SD-Li2PNO2, tin incorporated on the phosphorus sublattice, 1 in every 6 substituted / DFT-PBEsol / cell length a: 9.184 Å / lattice constant b: 5.455 Å / cell length c: 4.833 Å / mean distance between the dopant and its 4 nearest neighbours: 1.973 Å / relative change in volume per atom: 5.608 %
Ga2SeS (P3m1), arsenic incorporated on the selenium sublattice (site 2 of 2), 1 in every 8 substituted / PBE+D3(BJ) / cell length a: 3.721 Å / cell length c: 15.21 Å / mean distance between the dopant and its 3 nearest neighbours: 2.403 Å / relative change in volume per atom: -1.188 %
t-Te, chlorine on a lattice site, 1 in every 27 substituted / PBE+D3(BJ) / cell length a: 4.285 Å / cell length c: 5.986 Å / mean distance between the dopant and its 2 nearest neighbours: 2.901 Å / relative change in volume per atom: -1.626 %
MnCoPt3Ni3 (P4mm), iron incorporated on the platinum sublattice (next to 4 Co, 4 Ni and 4 Pt), doped with 8.33% iron / DFT-PBEsol / cell length a: 3.726 Å / cell length c: 7.188 Å / mean distance between the dopant and its 12 nearest neighbours: 2.582 Å / relative change in volume per atom: -0.851 %
zinc-blende GaP (F-43m), Si substituting for P, 1 in 16 / DFT-PBE / cell length a: 5.512 Å / mean distance between the dopant and its 4 nearest neighbours: 2.388 Å / relative change in volume per atom: 0.506 %
TaGe2 (P6222) / DFT-PBE / cell length a: 5.005 Å / cell length c: 6.802 Å / mass per unit volume: 11.01 g/cm^3 / mean distance to the closest neighbouring atom: 2.683 Å / average distance between Ta and its 10 nearest neighbours: 2.812 Å; vs measured: a = 4.96, c = 6.75 Å (C40), density = 11.28 g/cm³ (CrSi2 type, pycnometric)
ZrSSe, atomically thin sheet / DFT-PBEsol / cell length a: 3.687 Å / lattice constant b: 6.378 Å / mean distance to the closest neighbouring atom: 2.578 Å / z_max − z_min of the atomic positions: 3.215 Å / average distance between Se and its 3 nearest neighbours: 2.684 Å
VFe (R-3m) / DFT-PBEsol / cell length a: 4.015 Å / cell length c: 4.915 Å / mass per unit volume: 7.751 g/cm^3 / mean distance to the closest neighbouring atom: 2.458 Å / average distance between V and its 8 nearest neighbours: 2.458 Å
Sr2TiGeO6 (Fm-3m) / DFT-PBEsol / cell length a: 7.688 Å
orthorhombic MgGeN2 (Pna21) / DFT-PBE / cell length a: 5.562 Å / lattice constant b: 6.674 Å / cell length c: 5.234 Å / mass per unit volume: 4.272 g/cm^3 / mean distance to the closest neighbouring atom: 1.935 Å / average distance between Ge and its 4 nearest neighbours: 1.893 Å; vs measured: a = 5.502, b = 6.625, c = 5.184 Å (293 K, powder XRD, on the paper's own axes), density = 4.41 g/cm³ (X-ray density, X-ray powder diffraction)
HfSnTe4 (Imma), Cl substituting for Te (next to 2 Hf and 1 Sn), 12.5% Cl / DFT-r2SCAN / cell length a: 8.007 Å / lattice constant b: 8.205 Å / cell length c: 12.31 Å / mean distance between the dopant and its 3 nearest neighbours: 2.898 Å / relative change in volume per atom: 0.838 %
zincblende TiC (F-43m) / DFT-PBEsol / cell length a: 4.688 Å / mass per unit volume: 3.861 g/cm^3 / mean distance to the closest neighbouring atom: 2.030 Å / closest atom–atom distance: 2.030 Å; vs measured: TiC (cubic, Fm-3m): density = 4.93 g/cm³ (293 K)
Cu2InAlO4 (P2/m), -0.8% equibiaxial strain in (001) ∥ hexagonal {0001} / DFT-PBE / cell length a: 5.431 Å / lattice constant b: 3.079 Å / cell length c: 6.074 Å
In4AlP3Sb2 (Cm) / DFT-PBEsol / cell length a: 7.418 Å / lattice constant b: 4.284 Å / cell length c: 17.69 Å
KNa2Cl3 (Immm) / DFT-PBEsol / cell length a: 4.084 Å / lattice constant b: 5.917 Å / cell length c: 12.37 Å / mass per unit volume: 2.127 g/cm^3 / mean distance to the closest neighbouring atom: 2.821 Å / closest atom–atom distance: 2.767 Å
TaS2, atomically thin sheet / DFT-r2SCAN / cell length a: 3.388 Å / z_max − z_min of the atomic positions: 3.023 Å
Ge2SbGaTe5 (P3m1) / rev-vdW-DF2 / cell length a: 4.194 Å / cell length c: 16.71 Å
WRh3 (P63/mmc), at a (0001) biaxial strain of +1% / DFT-PBE / cell length a: 5.560 Å / cell length c: 4.346 Å; vs measured: unstrained WRh3 (P63/mmc): a = 5.453, c = 4.35 Å (diffraction)
MoSeTe (P-3m1), +1.2% biaxial strain in the (0001) plane, indexed on the ordered cell / rev-vdW-DF2 / cell length a: 3.459 Å / cell length c: 13.48 Å
Al2GeI2, atomically thin sheet / DFT-PBE / cell length a: 3.925 Å / z_max − z_min of the atomic positions: 6.558 Å
SrSi2 (P4132), aluminum incorporated on the silicon sublattice, 1 in every 16 substituted / DFT-r2SCAN / cell length a: 6.564 Å / mean distance between the dopant and its 3 nearest neighbours: 2.458 Å / relative change in volume per atom: 0.930 %
Ir3Co8Ni3 (P3m1) / DFT-PBE / cell length a: 2.604 Å / cell length c: 28.60 Å
Co4HfZrSi4 (C2/m) / DFT-PBEsol / cell length a: 10.27 Å / lattice constant b: 3.703 Å / cell length c: 7.407 Å / mass per unit volume: 7.806 g/cm^3 / mean distance to the closest neighbouring atom: 2.349 Å / interaxial angle β in the conventional cell: 111.1 degrees
InAlN2 (P3m1), zinc incorporated on the indium sublattice (site 2 of 3), doped with 11.1% zinc / DFT-PBEsol / cell length a: 3.288 Å / cell length c: 16.20 Å / mean distance between the dopant and its 4 nearest neighbours: 2.006 Å / relative change in volume per atom: -2.122 %
Y4P2S3 (P-6m2), iodine incorporated on the sulfur sublattice, 1 in every 9 substituted / DFT (LDA) / cell length a: 8.128 Å / cell length c: 3.748 Å / mean distance between the dopant and its 4 nearest neighbours: 2.899 Å / relative change in volume per atom: 1.896 %
rocksalt ScSb (Fm-3m) / DFT-PBE / cell length a: 5.878 Å / mass per unit volume: 5.452 g/cm^3 / mean distance to the closest neighbouring atom: 2.939 Å / closest atom–atom distance: 2.939 Å; vs measured: a = 5.85 Å (rock salt)
ZnSnO3 (C2/m) / DFT-PBE / cell length a: 11.42 Å / lattice constant b: 3.250 Å / cell length c: 8.441 Å / mass per unit volume: 5.428 g/cm^3 / mean distance to the closest neighbouring atom: 2.003 Å / interaxial angle β in the conventional cell: 115.0 degrees
Mg2Cd3ZnTe6 (C222), antimony incorporated on the tellurium sublattice (next to 2 Cd, 1 Mg and 1 Zn), doped with 8.33% antimony / DFT-PBE / cell length a: 6.487 Å / lattice constant b: 19.70 Å / cell length c: 6.476 Å / mean distance between the dopant and its 4 nearest neighbours: 2.771 Å / relative change in volume per atom: 0.076 %
SnGe (F-43m), Al substituting for Sn, 1 in 16 / DFT-PBE / cell length a: 6.177 Å / mean distance between the dopant and its 4 nearest neighbours: 2.534 Å / relative change in volume per atom: -1.379 %
InAlAsBi (R3m), germanium incorporated on the arsenic sublattice, 1 in every 7 substituted / DFT-r2SCAN / cell length a: 4.395 Å / cell length c: 21.72 Å / mean distance between the dopant and its 4 nearest neighbours: 2.576 Å / relative change in volume per atom: 0.064 %
ScAlO3 (R3c), Sn substituting for Al, 1 in 8 / DFT-r2SCAN / cell length a: 5.155 Å / cell length c: 13.24 Å / mean distance between the dopant and its 6 nearest neighbours: 2.150 Å / relative change in volume per atom: 3.966 %
Hf3ZrS7Se (P1), V substituting for Hf (site 2 of 3), 1 in 6 / PBE+D3(BJ) / cell length a: 3.589 Å / lattice constant b: 6.216 Å / cell length c: 12.06 Å / mean distance between the dopant and its 6 nearest neighbours: 2.430 Å / relative change in volume per atom: -2.968 %